Ga2NSb (P3m1)
functional: DFT (LDA)
V/N: 18.5 Å³ per atom

CuNi (P$\bar{6}$m2, no. 187)
functional: WC
⟨v$_{F}$⟩: 3.505 10⁵ m/s
largest single-site spin moment (m$_{max}$): 0.000 μ_B

Nb$_{2}$ZrN$_{3}$ (Immm, no. 71), -1% (001) biaxial strain
functional: DFT (LDA)
density of electronic states g(E) within roughly 0.2 eV on either side of the Fermi level: 0.333 states/eV per atom

HfSiC2 (P3m1), +3% biaxial strain in the (0001) plane
functional: DFT (PBE)
remark: doubtful
hole eff. mass (directional harmonic avg.): 1.913 m0
strain energy per atom: 23.03 meV atom⁻¹

Sn$_{6}$PrLu (P4/mmm, no. 123)
functional: PW91
total magnetic moment per atom: 0.30 μB per atom

Al$_{2}$LuYO$_{6}$ (I$\bar{4}$2m, no. 121), 5 GPa
functional: PBE+SOC
V/N: 10.0 Å³ per atom

SiO$_{2}$ (Pna2$_{1}$, no. 33)
functional: PBE+D3(BJ)
V/N: 14.4 Å³ per atom
lab value: SiO2 (P3121): volume 12.56 Å³/atom (diffraction)

NbTiCP (R3m, no. 160)
functional: DFT (PBEsol)
V/N: 12.9 Å³ per atom

SnHfSSe$_{3}$ (P3m1, no. 156)
functional: PBE0
computed VBM–CBM gap: 1.76 eV

2H-CoAgO$_{2}$ (P6$_{3}$/mmc, no. 194), +2.25% (0001) biaxial strain
functional: SevenNet-0 (machine-learned potential)
strain energy per atom: 7.944 meV atom⁻¹
mean in-plane stress σ$_{∥}$ (positive = tensile): 4.426 GPa

In$_{2}$Au$_{2}$PdSb (P$\bar{4}$m2, no. 115)
functional: DFT (LDA)
enthalpy of formation: -0.10 eV/atom

FeNiLuO$_{4}$ (R3m, no. 160), +3.6% (0001) biaxial strain
functional: DFT (PBE)
remark: doubtful
total magnetic moment per atom: 0.75 μB per atom

NiCo$_{7}$ (Pmm2, no. 25), +1.5% (001) biaxial strain
functional: DFT (r2SCAN)
lattice parameter along the a axis: 4.061 Å
lattice constant b: 5.023 Å
unit cell dimension c: 4.221 Å
density: 9.089 g/cc
mean nearest-neighbour (NN) spacing: 2.447 Å
minimum first-shell coordination distance d$_{min}$ of Ni: 2.451 Å

Nb$_{2}$Ta$_{3}$Hf$_{2}$C$_{7}$ (I4mm, no. 107)
functional: DFT (PBEsol)
lattice parameter along the a axis: 3.172 Å
unit cell dimension c: 31.41 Å
density: 12.29 g/cc
mean nearest-neighbour (NN) spacing: 2.220 Å
minimum first-shell coordination distance d$_{min}$ of Hf: 2.244 Å
largest Hf–ligand distance in the first coordination shell: 2.290 Å

Cu$_{2}$CsBr$_{3}$ (Cmcm, no. 63)
functional: DFT (PBEsol)
density: 4.763 g/cc
mean nearest-neighbour (NN) spacing: 2.626 Å
lattice parameter along the a axis: 10.40 Å
lattice constant b: 12.76 Å
unit cell dimension c: 5.249 Å
average first-shell bond length around the Br site: 2.480 Å
lab value: a = 9.871, b = 12.348, c = 5.813 Å (diffraction, on the paper's own axes)

SnCu$_{2}$Ag (Pmm2, no. 25), -2.25% strain along [001], no Poisson relaxation
functional: DFT (PBEsol)
remark: doubtful
density of electronic states g(E) within roughly 0.2 eV on either side of the Fermi level: 0.272 states/eV per atom

ordered GeSe$_{0.5}$Te$_{0.5}$ (R$\bar{3}$m, no. 166)
functional: DFT (LDA)
V/N: 23.2 Å³ per atom

GeSi$_{2}$N$_{4}$ (P2$_{1}$/m, no. 11)
functional: PBE0@PBE
computed VBM–CBM gap: 5.82 eV

B2 KBr, 2 GPa
functional: DFT (LDA)
V/N: 26.3 Å³ per atom
lab value: KBr (Fm-3m) at ambient pressure: volume 35.94 Å³/atom (diffraction)

W$_{2}$MoN$_{3}$ (I4/mmm, no. 139), 6 GPa
functional: DFT (PBE)
V/N: 10.2 Å³ per atom

InAlO$_{3}$ (R3c, no. 161)
functional: DFT (LDA)
computed direct band gap: 2.383 eV

Co$_{2}$RuSi$_{6}$ (P$\bar{3}$m1, no. 164)
functional: PET-OMat-S (machine-learned potential)
compression modulus: 153 GPa

Ni$_{3}$Co$_{3}$Fe$_{2}$ (Pmmm, no. 47)
functional: DFT (PBEsol)
total magnetic moment per atom: 1.50 μB per atom

NbP (P$\bar{6}$m2, no. 187), +1.5% (0001) biaxial strain
functional: DFT (PBE)
V/N: 16.4 Å³ per atom